First-principles data

When In2SSe (P-6m2) is calculated with PBE+D3(BJ), the mean electron effective mass is 0.09 m_e. When palladium dibromide (C2/c) (applied [001]–[010] shear of +3.6%) is calculated with GLLB-SC, the mean electron effective mass is 0.60 m_e. When baddeleyite-type hafnium dioxide (biaxial ε∥ = +2.4%, (001) plane) is calculated with PBEsol, the mean electron effective mass is 1.36 m_e. We ran PBEsol on Cu2InLuO4 (P-3m1) and found that its mean electron effective mass is 0.46 m_e. We ran PBEsol on BaS2Sn (R-3m) and found that its mean electron effective mass is 0.27 m_e. When cubic barium titanium oxide (+1% uniaxial strain parallel to [111]) is calculated with PBEsol, the mean electron effective mass is 0.57 m_e. As measured, unstrained BaTiO3 (P4mm) has an electron mass of 6.5 m_e. We ran PBE+D2 on AlGaO3 (Cm) (biaxial ε∥ = +2.25%, (001) plane) and found that its mean electron effective mass is 0.31 m_e. When YGaO3 (P63/mmc) is calculated with PBEsol, the mean electron effective mass is 0.34 m_e. We ran mBJ on HfO6Pb2Ti (Fm-3m) (+2.4% [110] uniaxial strain, lateral dimensions fixed) and found that its mean electron effective mass is 1.16 m_e. When CdGe2I6 (P-3m1) (+3% (0001) biaxial strain, out-of-plane dimension fixed) is calculated with rev-vdW-DF2, the mean electron effective mass is 0.30 m_e. When Mg5Se6Zn (R3) is calculated with r2SCAN+D4, the mean electron effective mass is 0.21 m_e. When zirconium oxide (Pca21) is calculated with PBE (remark: doubtful), the mean electron effective mass is 1.90 m_e. When I2LuNbP2 (Pm) is calculated with LDA, the mean electron effective mass is 0.91 m_e. We ran PBEsol on AsK2O6Ta (Fm-3m) and found that its mean electron effective mass is 0.35 m_e. When γ-cuprous chloride is calculated with r2SCAN, the mean electron effective mass is 0.27 m_e. Experiment gives CuCl (F-43m) an electron mass of 0.5 m_e (quoted handbook value). We ran LDA on Al2AsInP2 (P3m1) and found that its mean electron effective mass is 0.34 m_e. We ran GFN1-xTB (tight binding) on TiO2(B) (C2/m) (remark: doubtful) and found that its mean electron effective mass is 2.45 m_e. As measured, TiO2 (anatase, I41/amd) has an electron mass of 1 m_e (approximate). We ran r2SCAN+rVV10 on cubic lead titanium oxide (remark: doubtful) and found that its mean electron effective mass is 0.70 m_e. When CaHgMg2Se4 (R3m) is calculated with PBE, the mean electron effective mass is 0.31 m_e. When AlAs3Ga2 (Imm2) (+1.6% uniaxial strain parallel to [010]) is calculated with LDA (VWN), the mean electron effective mass is 0.03 m_e. When SnSi4C5 (P3m1) is calculated with optB88-vdW, the mean electron effective mass is 0.37 m_e. We ran r2SCAN+D3(BJ) on CsF2ITl (Imm2) (remark: doubtful) and found that its mean electron effective mass is 0.92 m_e. When Cd3S3SeZn (R3m) is calculated with PBEsol, the mean electron effective mass is 0.11 m_e. When Sn4Se3S5 (Cm) (+2.25% biaxial strain in the (001) plane, other dimensions held) is calculated with PBE+D3(BJ), the mean electron effective mass is 0.41 m_e. When molybdenum sulfoselenide (P-3m1) (biaxial ε∥ = +1.6%, (0001) plane) is calculated with r2SCAN+D3(BJ), the mean electron effective mass is 0.56 m_e. We ran r2SCAN+rVV10 on Be3HgO4 (I-42m) and found that its mean electron effective mass is 0.32 m_e. When GeHfNb2O8 (Cm) is calculated with PBE (remark: doubtful), the mean electron effective mass is 0.97 m_e. When AlBN2 (P3m1) (at 8 GPa) is calculated with mBJ (remark: doubtful), the mean electron effective mass is 0.50 m_e. We ran PBE on BaO6SrTiZr (Pmm2) (+1.5% [001] uniaxial strain, lateral dimensions fixed) and found that its mean electron effective mass is 0.69 m_e. We ran PBEsol on C2HfSi (R3m) (biaxial ε∥ = -1.5%, (0001) plane) and found that its mean electron effective mass is 0.84 m_e. When AlAs4Ga6P3 (R3m) is calculated with RPBE, the mean electron effective mass is 0.20 m_e. When Al2As6Ga3In (P31m) (biaxial ε∥ = +1.6%, (0001) plane) is calculated with PBEsol (remark: doubtful: the gap is so narrow that the bands may be inverted), the mean electron effective mass is 0.03 m_e.